Computed values

Li6SrCa3P2N8 in P21/c, (12-2) surface / DFT-r2SCAN / ionization energy: 3.05 eV
orthorhombic Pb2UO5(011) surface in Immm, #71 / band alignment (HSE06, as a correction to r²SCAN+rVV10) / margin for making hydrogen at pH 7 by HSE06: 0.97 eV / margin for making oxygen at pH 7 by HSE06: 0.99 eV / limiting margin for splitting neutral water by HSE06 at the most stable face: 0.97 eV
monoclinic KZr2Se4 in P21/m, #11 / r²SCAN+rVV10 / elongation of the equilibrium shape: 1.01 / flatness of the equilibrium shape: 1.43 / share of the equilibrium shape on its main form of face: 32 % / mean surface energy of the equilibrium shape: 0.44 J/m² / formation energy of a 5 nm particle: -1.529 eV per atom / sphericity of the equilibrium shape: 0.88
orthorhombic Ho2ScOsB8 in Pmc21, #26 / DFT-r2SCAN / density: 8.52 g/cm³ / energy above competing phases: 81 meV/atom / states at Fermi level: 0.12 per eV per atom
Ba3SrGe2 in Pmc21, (010) surface / DFT-r2SCAN / surface energy: 0.44 J/m²
Nd7VO4Se8 in Pbam / DFT-r2SCAN (remark: 4f moments left out; the magnetic order is undecided) / largest atomic moment: 1.48 μB / magnetisation: 0.05 T / lead of parallel spins over the best other order: 0.0 meV per magnetic atom
inverse spinel copper(II) gallate in P4122, #91 / DFT-HSE06 / calculated band gap: 3.50 eV; vs observed: CuGa2O4 (amorphous): optical gap = 3.59 eV (film, as-deposited by RF sputtering, not crystallized, Tauc plot)
Cu3SbS3 in P21/c / DFT-r2SCAN / density: 5.09 g/cm³ / energy above competing phases: 44 meV/atom / cohesive energy: 3.56 eV/atom; vs observed: density = 5.07 g/cm³ (skinnerite, monoclinic, single crystal)
triclinic Hf2Ta4Rh5Ir2Sb7(001) surface in P1, #1 / DFT-r2SCAN (remark: may be polar) / surface energy: 1.72 J/m²
monoclinic lanthanum orthotantalate / DFT-r2SCAN / volume: 14.2 Å³ per atom; vs observed: volume = 13.59 Å³/atom (diffraction)
tetragonal ordered LiMgSb0.5As0.5 in I-42d, #122 / HSE06 with spin-orbit coupling / excess of the least direct gap over the band gap by HSE06 with spin-orbit coupling: 0.00 eV / narrowing of HSE06's band gap by spin-orbit coupling: 0.15 eV
tetragonal In3Al3SiS8 in P4222, #93 / r²SCAN+rVV10 / magnetic moment: 0.00 μB per atom
purple plague (AuAl2) in Fm-3m, (110) surface / DFT-r2SCAN / work function: 4.63 eV
tetragonal PtIn16Sb15 in I-4m2, #119 / DFT-r2SCAN / density: 5.78 g/cm³ / energy above competing phases: 70 meV/atom / cohesive energy: 2.78 eV/atom / states at Fermi level: 0.15 per eV per atom
tetragonal ScZrRhAg in P4/nmm, #129 / DFT-r2SCAN / density: 7.70 g/cm³ / energy above competing phases: 105 meV/atom / cohesive energy: 4.99 eV/atom / states at Fermi level: 0.75 per eV per atom
cubic zinc monoxide in F-43m, #216 / r²SCAN+rVV10 / shear modulus: 39 GPa / Young's modulus: 108 GPa; vs observed: ZnO (P63mc): shear modulus = 47 GPa, Young's modulus = 119 GPa (ceramic, 298 K, 0.5% porosity)
trigonal Ni9CdInSnN3 in P3m1, #156 / DFT-r2SCAN / formation energy: -0.11 eV per atom
rhombohedral K2ScSbSe4(11-20) surface in R-3m, #166 / r²SCAN+rVV10 / surface energy: 0.46 J/m²
cubic Mg8Rh5(111) surface in Fd-3m, #227 / DFT-r2SCAN / surface energy: 1.28 J/m²
R-phase bismuth iron oxide, ion: O, by: vacancy, directions: 3 / r²SCAN (on a learned potential's structures, which DFT didn't relax again where its forces were small, with any size correction from that potential's own relaxations) (remark: here with no correction for the supercell's size) / migration barrier for O by vacancies in all three directions: 0.31 eV
rhombohedral AlSbO3(0001) surface in R-3, #148 / r²SCAN+rVV10 / semilocal ionisation energy: 5.24 eV / semilocal electron affinity: 2.11 eV
zinc orthosilicate-I / DFT-HSE06 / calculated least direct gap: 4.82 eV; vs observed: band gap = 5.4 eV (willemite)
monoclinic RaB2O4 in C2/m, #12 / r²SCAN+rVV10 / formation energy: -2.90 eV per atom
monoclinic InSiO2(AsO4) in C2, #5, neutral missing oxygen atom (VO), under oxygen-rich conditions / DFT-r2SCAN / formation energy: 2.33 eV
Ta10C9 in C2/m / DFT-r2SCAN / shear modulus: 204 GPa / Young's modulus: 503 GPa; vs observed: TaC0.90 (alloy, B1, Fm-3m): Young's modulus = 477 GPa (polycrystal, 298 K, acoustic measurements)
CoTi2Te4 in P2/c / DFT-r2SCAN / bulk modulus: 52 GPa
orthorhombic ordered Ba0.5Ca0.5La3Cu2N4 in Amm2, #38 / DFT-r2SCAN / volume: 17.6 Å³ per atom
orthorhombic Zr5CN4 in Cmcm, #63 / DFT-r2SCAN / magnetic moment: 0.00 μB per atom
hexagonal Ca2Y3Ge3(10-11) surface in P63/mcm, #193 / DFT-r2SCAN / surface energy: 1.05 J/m²
hexagonal KYPt4 in P6/mmm, #191 / DFT-r2SCAN / formation energy: -0.67 eV per atom
rhombohedral Tm3Bi13O24 in R3, #146, element: O, temperature: 1200, vacancies: 2 / PET-OMat corrected by r²SCAN, by classical dynamics / log10 of O's tracer diffusion coefficient (or its upper limit) at 1200 K with 2% of its sites empty, in dynamics under a potential corrected by DFT: -5.30 cm²/s / log ionic conductivity of O (or its upper limit) at 1200 K with 2% of its sites empty: 0.18 log₁₀ of S/cm / activation energy of O's diffusion with 2% of its sites empty, in dynamics under a potential corrected by DFT: 0.58 eV
orthorhombic In16SnSe7S16 in Cmm2, #35 / HSEsol / volume: 29.9 Å³ per atom